Computed values

GaInSSe (P63mc) / MACE-MPA-0+D3(BJ) (machine-learned potential) / cell volume per atom: 26.1 Å³ per atom
Ca2P (R-3m) / rVV10 / cell volume per atom: 34.2 Å³ per atom
Pb4HgS2Se3 (R3m) / r2SCAN+rVV10 / cell volume per atom: 34.3 Å³ per atom
B19 RhMo / DFT-HSE06 / cell volume per atom: 14.2 Å³ per atom
zinc-blende ZnSe (F-43m), -2% biaxial strain in the (110) plane / DFT-r2SCAN / cell volume per atom: 22.2 Å³ per atom [experimental value: unstrained ZnSe (F-43m): volume 22.76 Å³/atom (diffraction)]
MoSi2-type PdTi2, uniaxial [100] strain of -0.75% / DFT-PBEsol / cell volume per atom: 15.5 Å³ per atom [experimental value: unstrained PdTi2 (I4/mmm): volume 16.00 Å³/atom (diffraction)]
BeBa2N2 (I4/mmm), uniaxial [100] strain of -1.5% / mBEEF / cell volume per atom: 20.3 Å³ per atom
Ni3Fe2 (I4/mmm) / DFT-PBEsol / cell volume per atom: 10.7 Å³ per atom
InCuSc (F-43m) / MS-PBEl / cell volume per atom: 20.5 Å³ per atom
Ta6O (C2/m), -2.4% equibiaxial strain in (001) / DFT-PBEsol / cell volume per atom: 15.6 Å³ per atom
HgZnTe2 (P3m1) / DFT-HSE06 / cell volume per atom: 32.2 Å³ per atom
InSn (P4/mmm), -2% uniaxial strain along [100] / DFT-PBEsol (remark: doubtful: the k-mesh, or the interpolation on it, may be too coarse) / cell volume per atom: 25.9 Å³ per atom